Computed values

compound  symmetry  case  experimental value  theory  computed bandgap [eV]
IF<sub>5</sub>  Cmc2<sub>1</sub>  +3% biaxial strain in the (001) plane, other dimensions held  -  HSE06+D3  6.62
Ti<sub>2</sub>BaO<sub>5</sub>  C2/m  at 4 GPa  Ti2BaO5 (C2): optical gap 3.4 eV (roughly, at an unstated temperature, from the optical absorption edge, on a single crystal)  HSE06 hybrid DFT  3.33
thortveitite-type In<sub>2</sub>Si<sub>2</sub>O<sub>7</sub>  -  at 3 GPa  -  r2SCAN0  6.11
Ca3MgO12  C2  -  -  mBJ  5.13